DFT results

Heusler Co$_{2}$MnSb; PET-OMat-S (machine-learned potential); cell volume per atom: 14 Å³/atom
LiAg3 (space group I4/mmm); PBEsol; cell volume per atom: 16 Å³/atom
ordered Ag$_{2}$Sb$_{0.5}$As$_{0.5}$ (space group #99), uniaxially strained by -1.5% along [100]; PBE; cell volume per atom: 20 Å³/atom
HgSn$_{2}$ (space group #225); LDA; cell volume per atom: 27 Å³/atom
γ′-TaCo$_{3}$, -0.75% isotropic strain within the (110) plane; EAM (force field); cell volume per atom: 12 Å³/atom [expt.: unstrained TaCo3 (Pm-3m): volume = 12.36 Å³/atom (diffraction)]
SrFe$_{2}$PbO$_{6}$ (space group #123); LDA; cell volume per atom: 11 Å³/atom
BAlP$_{2}$ (space group #115); MACE-MPA-0+D3(BJ) (machine-learned potential); cell volume per atom: 15 Å³/atom
Sn$_{2}$OH$_{2}$ (space group #12), +1.5% isotropic strain within the (010) plane; LDA; cell volume per atom: 15 Å³/atom
Cs$_{2}$CdZnO$_{3}$ (space group #7), +2% isotropic strain within the (100) plane; SevenNet-l3i5+D3(BJ) (machine-learned potential); cell volume per atom: 20 Å³/atom
Ga$_{2}$Al$_{2}$SbPAs$_{2}$ (space group #39); WC; cell volume per atom: 24 Å³/atom
AgI (space group F-43m), +1.5% biaxial strain in the (001) plane; PET-OMAD-S (machine-learned potential); cell volume per atom: 34 Å³/atom [expt.: unstrained AgI (F-43m): volume = 34.31 Å³/atom (diffraction)]
ScCu2InO4 (space group C2/m); PBE+U; cell volume per atom: 14 Å³/atom
AlB$_{5}$N$_{3}$P$_{3}$ (space group #156); rev-vdW-DF2; cell volume per atom: 11 Å³/atom
BiSbO4 (space group P-4m2), at 10 GPa; r2SCAN; cell volume per atom: 12 Å³/atom [expt.: BiSbO4 (C2/c) at ambient pressure: volume = 12.86 Å³/atom (293 K, diffraction)]
Nb$_{2}$CN (space group #129), uniaxially strained by -1.6% along [001]; PET-OMAD-S (machine-learned potential); cell volume per atom: 11 Å³/atom
KLaCrO$_{3}$ (space group #5), +1.6% isotropic strain within the (001) plane; CHGNet 0.3.0 (machine-learned potential); cell volume per atom: 16 Å³/atom
Sc$_{2}$Al$_{3}$B$_{3}$N$_{8}$ (space group #6); r2SCAN; cell volume per atom: 9 Å³/atom
Tl$_{2}$As$_{2}$SnS$_{6}$ (space group #147), +1.2% isotropic strain within the (0001) plane; PET-OMAD-S (machine-learned potential); cell volume per atom: 25 Å³/atom [expt.: unstrained Tl2As2SnS6 (P-3): volume = 25.17 Å³/atom (diffraction)]
L10 CoPt, FM ordering; PBEsol; cell volume per atom: 13 Å³/atom [expt.: CoPt (P4/mmm): volume = 13.34 Å³/atom (diffraction)]
Cd$_{3}$SeTe$_{2}$ (space group #156), uniaxially strained by -3.6% along [0001]; PET-MAD-S 1.6 (machine-learned potential); cell volume per atom: 33 Å³/atom
GeTi$_{2}$SnS$_{6}$ (space group #123); PBEsol; cell volume per atom: 20 Å³/atom
Au3Sn (space group Fm-3m); PET-OMAD-S (machine-learned potential); cell volume per atom: 19 Å³/atom
Nb$_{2}$W$_{5}$ (space group #12), uniaxially strained by +2% along [100]; r2SCAN; cell volume per atom: 16 Å³/atom
Ruddlesden-Popper Sr2SnO4 (space group I4/mmm), at 4 GPa; rigid-ion Morse (force field); cell volume per atom: 15 Å³/atom